Computed values

Crystal, Symmetry, System, Functional, Result, experiment
MgZnHg2S4, I-42m, -, PBEsol, calculated band gap Eg 0.79 eV, -
C6N4, "P2_1/c, monoclinic", -, r2SCAN+D3(BJ), unit-cell parameter a 6.892 Å; cell length c 9.412 Å; crystal density 1.410 g/cm3; mean nearest-neighbor separation 1.196 Å; angle β between the conventional lattice vectors a and c 129.5 degrees; shortest bond length from C to its first coordination sphere 1.153 Å, -
Ba5AsP7, Cm, -, r²SCAN, atomic volume 30.4 A^3/atom, -
Rb2TeO4, "I4/mmm, tetragonal", -, r²SCAN, "wavenumber of the lowest-lying optical phonon at the Brillouin zone centre (negative if imaginary) 98.44 cm^-1; orientationally averaged electronic relative permittivity εr,∞ 3.420; directionally averaged long-wavelength refractive index 1.849; Δn (ne − no) -0.149", -
SnC, "Cm, monoclinic", -, LDA, atomic volume 15.5 A^3/atom, -
MgHgSe2, R3m, -, DD-PBE0+SOC, calculated band gap Eg 0.94 eV, -
Cs2PdSe2, Immm, -, RPA@r2SCAN, E_form -1.08 eV/atom, -
MgIrPtZn, "F-43m, cubic", -, MACE-MPA-0 (machine-learned potential), longitudinal wave velocity of the polycrystalline aggregate 4.177 km s⁻¹; polycrystalline shear wave velocity 2.014 km s⁻¹; θD^el 275.2 K, -
Rb3NaAuICl2, "Pm, monoclinic", -, PBEsol+D3, atomic volume 34.9 A^3/atom, -
TiBr2Cl, P1, -, HSE06+D3(BJ), magnetic moment 0.25 μB/atom, -
Cu2CrS4, "I-42m, tetragonal", -, HSE12, calculated band gap Eg 1.49 eV, -
PbFCl-type LaSeF, -, -, r²SCAN, harmonic average of the effective mass of holes over crystal directions 0.500 m0, -
Sc4HfRu, "P4/mmm, tetragonal", -, PET-MAD-S 1.6 (machine-learned potential), wavenumber of the lowest-lying optical phonon at the Brillouin zone centre (negative if imaginary) 56.30 cm^-1, -
V2Mo3, "Fmmm, orthorhombic", -, PBEsol, atomic volume 14.3 A^3/atom, -
Al, -, shear strain of +3.38% between the [001] and [110] directions, SCAN, D(E) averaged from about 0.2 eV below to about 0.2 eV above EF 0.370 states/eV per atom; ⟨vF⟩ 15.14 10⁵ m/s; Drude plasma energy ħω_p averaged over directions 12.45 eV; ρ × λ (directional average) 5.237 10⁻¹⁶ Ω m²; energy relative to the unstrained structure 1.935 meV/atom; σ_shear 1.518 GPa, "unstrained Al (Fm-3m): plasma energy = 12.5 eV (298 K, intraband Drude strength, optical), product of resistivity and mean free path = 7.6 10⁻¹⁶ Ω m² (single crystal, by Fuchs' model, residual resistivity against thickness)"
BeTe, F-43m, -, PET-OMat-S (machine-learned potential), "average κL at 300 K 78.84 W m⁻¹ K⁻¹; κl,avg (300 K, no isotope scattering) 158.7 W m⁻¹ K⁻¹", -